Computed values

With r2SCAN, we obtain for a (1 1 0)-oriented Ti4VGe3 surface in I4/mcm a surface energy of 2.0 J m⁻².
Calculations on a (1 1 2)-oriented TcNi surface in I41/amd (without spin polarization) with r2SCAN yield a work function Φ of 4.9 eV.
Calculations on InGeSe3 in P-31m with r²SCAN+rVV10 yield a modulus of rigidity of 18 GPa and an E-modulus of 45 GPa.
With r2SCAN, we obtain for a (0 0 1)-oriented Co2Si-type Sr2Ge surface an ionization potential of 2.5 eV.
With r²SCAN+DMFT at 600 K with a fixed double counting, we obtain for CaCo3Si2 in Imma a magnetic-ion share of the DMFT DOS at the gap edge where that share is smaller (0 if gapless or if a wide band sets the gap) of 0.00 %.
Calculations on Sr2YNbO6 in P21/c with r2SCAN yield a volume of 14 Å³/atom. In experiments on it, the volume is 14.05 Å³/atom (293 K, diffraction).
With r2SCAN, we obtain for Rb2WBr6 in Fm-3m a volume of 33 Å³/atom. Experimentally, it has a volume of 32.06 Å³/atom (diffraction).
With r2SCAN, we obtain for a (3 3 1)-oriented Li2AgSb surface in F-43m (remark: may be polar) a surface energy of 0.6 J m⁻².
Calculations on Ca5Y3S8 in R-3m with r2SCAN yield a modulus of rigidity of 50.1 GPa and an E-modulus of 123 GPa.
With r2SCAN, we obtain for eta-Mn3N2 in I4/mmm a site magnetic moment (max.) of 3.39 μB, a μ0M of 0.00 T, a spin polarization ratio at the Fermi energy (absolute value) of 0.00 % and a min(E_non-FM) − EFM of -263 meV per magnetic atom. Experiment gives it an ordered moment of 3.4 μB (for Mn, 11 K, neutron powder diffraction).
Calculations on RbAlO2 in Fd-3m with HSE06 yield a computed Eg^dir of 5.09 eV.
Calculations on Rb2Ge2S5 in C2/c with HSE06 yield a computed Eg^dir of 3.58 eV.
With r2SCAN, we obtain for SnVO4 in I41md a volume of 11 Å³/atom.
Calculations on monoclinic Ga2O3 with HSE06 yield a computed Eg of 4.2 eV. Experiment gives it a band gap of 4.9 eV (bulk).
Calculations on MgGaVO4 in Imma with the RPA on the spins' coupling (on r²SCAN+U's orbitals) (remark: too small to rank the orders) yield a RPA energy gain of ferromagnetic over antiparallel alignment of -2 meV per magnetic atom.
Calculations on ordered Ta0.5Nb0.5O2 in C2/m with G0W0 with the Bethe-Salpeter equation (from r²SCAN) (remark: estimated for the indirect exciton, with the direct one at 0.88 eV) yield a computed G0W0+BSE optical gap of 0.58 eV.